When cuprite (Cu₂O) (under uniaxial strain of +3% in the [111] direction) is calculated with PET-OMat-S (machine-learned potential) (remark: without LO-TO splitting), the maximum zone-center phonon frequency (no LO-TO splitting) is 640 cm^-1. Experimentally, unstrained Cu2O (cuprite, Pn-3m) has a highest zone-centre phonon of 605 cm⁻¹ (single crystal, infrared reflectance with Kramers-Kronig transformation). We ran PET-OMat-S (machine-learned potential) on rock-salt ScSe (Fm-3m) and found that its aggregate compressional wave velocity V_P is 4.926 km s⁻¹, its shear sound speed (polycrystalline) is 2.445 km s⁻¹ and its Debye temperature (elastic) is 298.0 K. When ordered Ba₀.₅Ca₀.₅Mg₂P₂ (P2/m) ((100)-plane biaxial strain: +3%) is calculated with GLLB-SC, the directional harmonic mean hole mass ⟨1/m_h*⟩⁻¹ is 0.450 m₀. We ran DFT (PBE) on Ag2PdH4 (I4/mmm) and found that its electronic DOS in a window of about ±0.2 eV centered on the Fermi energy is 0.042 states/eV per atom.